Al₂ScYN₄ in No. 25 by SevenNet-l3i5 (machine-learned potential) => volume 10.9 Å³/atom
orthorhombic perovskite sodium magnesium fluoride by DFT-PBEsol => volume 11.3 Å³/atom [measured: volume 11.23 Å³/atom (225 K, diffraction)]
Fe2PtNi in Pmmm, +1.6% biaxial strain in the (010) plane by MACE-MPA-0 (machine-learned potential) => volume 13.0 Å³/atom
GaSrLiP₂ in No. 119 by DFT-PBEsol => volume 19.2 Å³/atom
lithium nitrate (LiNO₃) in No. 160 by SevenNet-l3i5+D3(BJ) (machine-learned potential) => volume 11.5 Å³/atom
Ag2SiO3 in Cmcm by DFT-PBEsol => volume 14.3 Å³/atom [measured: Ag2SiO3 (P212121): volume 13.35 Å³/atom (diffraction)]
GaIn₃O₆ in No. 146, -2.4% biaxial strain in the (0001) plane by MACE-MPA-0 (machine-learned potential) => volume 12.0 Å³/atom
B2 AuZn in No. 221 by DFT-PBE => volume 16.2 Å³/atom [measured: volume 15.48 Å³/atom (diffraction)]
AlCu in No. 221 by DFT-PBE => volume 13.4 Å³/atom [measured: AlCu (C2/m): volume 14.03 Å³/atom (diffraction)]
Y2HfTiO7 in Cm, -2% biaxial strain in the (010) plane by SevenNet-l3i5+D3(BJ) (machine-learned potential) => volume 15.4 Å³/atom
AlGaAs₂ in No. 8, +0.8% uniaxial strain along [100] by MACE-MPA-0+D3(BJ) (machine-learned potential) => volume 22.9 Å³/atom
HfPtS4 in P2/m, +1.5% uniaxial strain along [100] by PBE+D3(BJ) => volume 20.0 Å³/atom
W3MoO12 in P4, -2.4% biaxial strain in the (100) plane by DFT-PBEsol => volume 13.0 Å³/atom
In₆TeSe₂S₃ in No. 8, -3.6% uniaxial strain along [100] by PBE+D3(BJ) => volume 28.4 Å³/atom
RuCo5 in P2/m by SevenNet-0 (machine-learned potential) => volume 11.3 Å³/atom
AlGa₅N₆ in No. 156 by GFN1-xTB (tight binding) => volume 12.9 Å³/atom